First-principles data

ZrTiSe3Te (space group Cm), at 1.5 GPa; rev-vdW-DF2; density of states within about 0.2 eV of the Fermi level 0.267 states/eV per atom
La2PdZnO6 (space group R-3); PBEsol; calculated band gap 1.47 eV
nickel selenite (space group Pnma); B1WC (remark: not the ground state); largest spin moment on one atom 1.701 μB; vs measured: ordered moment 2.11 μB (perovskite, for Ni, 2.3 K, neutron powder diffraction)
CeSn (space group Pm-3m); r2SCAN; density of states within about 0.2 eV of the Fermi level 2.453 states/eV per atom; mean Fermi velocity 1.937 10⁵ m/s; spin polarisation near the Fermi level 70.51 %; largest spin moment on one atom 1.088 μB
Ta8Ru3Zn (space group P4/mmm), under 12 GPa pressure; PBEsol; volume 15.5 Å³/atom
GaAlSTeSe (space group P1), ordered P1 structure with 43% unlike-atom pairs; HSE06; energy of formation -0.75 eV/atom
Ta2PdS6 (space group C2/m), under biaxial strain of -1.5% in the (001) plane; rVV10; calculated band gap 0.00 eV; vs measured: Ta2PdS6 (C2/m): band gap 0.82 eV (nanostructure, 3 layers)
BaAg2GeSe3S (space group Cm); PBEsol; density of states within about 0.2 eV of the Fermi level 0.010 states/eV per atom